Calculated properties

When GaO$_{6}$SiTa [P4$_{2}$nm] (at 7.5 GPa) is calculated with PET-OMAD-S (machine-learned potential), the average volume per atom is 9.5 Å³ per atom. We ran PBE+D3(BJ) on HfS$_{3}$Se$_{5}$Sn$_{3}$ [Pm] (-2.25% biaxial strain parallel to (001)) and found that its average volume per atom is 23.7 Å³ per atom. When AlAsInP [R3m] (+2% biaxial strain parallel to (0001)) is calculated with GFN1-xTB (tight binding), the average volume per atom is 24.2 Å³ per atom. We ran SevenNet-l3i5 (machine-learned potential) on Al$_{3}$NiRu$_{2}$ [Cmmm] (+1.5% biaxial strain parallel to (001)) and found that its average volume per atom is 13.4 Å³ per atom. When CoLiN$_{2}$Sr$_{2}$ [P4$_{2}$/mnm] (spin-restricted) is calculated with PBE, the average volume per atom is 17.7 Å³ per atom. When GeSn$_{5}$ [P3m1] (uniaxial strain ∥ [0001]: -4.5%) is calculated with GFN1-xTB (tight binding), the average volume per atom is 31.8 Å³ per atom. We ran PBEsol on LiNbO2 [P63/mmc] and found that its average volume per atom is 9.4 Å³ per atom. Experimentally, it has a volume of 9.66 Å³/atom (diffraction). We ran GFN1-xTB (tight binding) on GaAl2P3 [P3m1] and found that its average volume per atom is 21.8 Å³ per atom.